Compound & Symmetry & Method & Remark & Result & experimental value \\
\hline
Rh2GdSi2 & I4/mmm & rVV10 & - & cell volume per atom 16.9 Å3/atom & - \\
BiCu3S3 & P212121 & HSEsol & - & E_form -0.34 eV atom⁻¹ & formation enthalpy -209.9 kJ/mol, or -0.3108 eV/atom (298 K, EMF) \\
fluorite CaF2 & - & MS2 & - & elastic tensor component C33 166 GPa; elastic tensor component C44 34.3 GPa; elastic tensor component C66 34.3 GPa & C44 33.9 GPa (fluorite, single crystal, 298 K), C66 33.8 GPa (fluorite, single crystal) \\
MnHoO3 & P6_3cm & B3LYP & - & a 6.156 Å; lattice parameter c 11.450 Å & a = 6.141, c = 11.412 Å (diffraction) \\
Sr2Bi2O5 & Pnma & DFT-PBE & - & a 14.707 Å; unit-cell parameter b 6.234 Å; lattice parameter c 7.752 Å & a = 14.293, b = 6.172, c = 7.651 Å (XRD, on the paper's own axes) \\
SiP2O7 & Pa-3 & PBE0 & the highest polar mode's & zone-center TO phonon frequency 1230 cm-1 & - \\
cubic CoSe2 & - & PBE0 & - & theoretical electronic band gap 0.36 eV & band gap 0 eV (pyrite, a metal, no gap) \\
CeTl2P2S7 & P2_1/c & DFT (r2SCAN) & - & cohesion energy 3.87 eV atom⁻¹ & - \\
Au2V & Cmcm & revPBE & - & spin magnetic moment μS on the vanadium atom 2.05 μB & - \\
Y2Mo4O15 & P21/c & PBE0 & - & a 6.910 Å; unit-cell parameter b 9.575 Å; lattice parameter c 10.635 Å; angle between the a and c axes 104.82 deg & a = 6.811, b = 9.583, c = 10.512 Å (monoclinic, single crystal, 293 K, single-crystal X-ray diffraction, on the paper's own axes) \\
K2SO4 & Pnma & optB88-vdW & - & modulus of elasticity in shear (isotropic) 19.8 GPa; polycrystalline Young's modulus E 50.2 GPa; polycrystalline Poisson's ratio ν 0.269; elastic tensor component C11 69.0 GPa; elastic tensor component C12 23.8 GPa; elastic tensor component C13 22.3 GPa & shear modulus 17.4 GPa, Young's modulus 44.1 GPa, Poisson's ratio 0.27 \\
Ba6SbB3S12 & P2_1/c & SCAN & - & theoretical direct gap Eg^dir 2.85 eV & - \\
SnCdTl2Se4 & I-42m & r2SCAN+D3 & - & theoretical electronic band gap 0.97 eV & band gap 1.39 eV (optical) \\
ZnCs2Ge3Se8 & P2_12_12_1 & HSEsol & - & E_form -0.75 eV atom⁻¹ & - \\
LiF & Fm-3m & revPBE & without LO-TO splitting & highest Γ-point phonon frequency 234 cm-1 & highest zone-centre phonon 305.2 cm⁻¹ \\
Zr5Ge3 & P6_3/mcm & revPBE & - & a 8.132 Å; lattice parameter c 5.658 Å & a = 7.99, c = 5.59 Å (D8_8) \\
orthorhombic W3Al2O12 & - & r2SCAN+D3 & D3 may have made this false; the highest of several in any direction & LO(Γ) frequency 1065 cm-1 & - \\
wurtzite AlN & P63mc & DFT-PBE & of the electrons alone, at long wavelengths & refractive index 2.13; birefringence magnitude 0.0518 & refractive index 2.2 \\
orthorhombic BeSiN2 & Pna2_1 & rev-vdW-DF2 & - & cell volume per atom 8.4 Å3/atom & volume 8.36 Å³/atom (diffraction) \\
CoSb2O6 & P42/mnm & r2SCAN+rVV10 & in its own antiferromagnetic order & total magnetic moment per atom 0.00 Bohr magnetons per atom & - \\
pyrochlore Ti2Y2O7 & - & r2SCAN0 & the highest polar mode's & zone-center TO phonon frequency 571 cm-1 & - \\
Ga3CuK2Se6 & C2/c & vdW-DF3-opt2 & - & E_form -0.79 eV atom⁻¹ & - \\
rock-salt LaP & Fm-3m & MS2 & - & a 6.034 Å & a = 6.025 Å (X-ray diffraction) \\
Nd2Te3 & Pnma & r2SCAN0 & - & E_form -1.93 eV atom⁻¹ & Nd2Te3 (phase not stated): formation enthalpy -190 kcal/mol (298 K) \\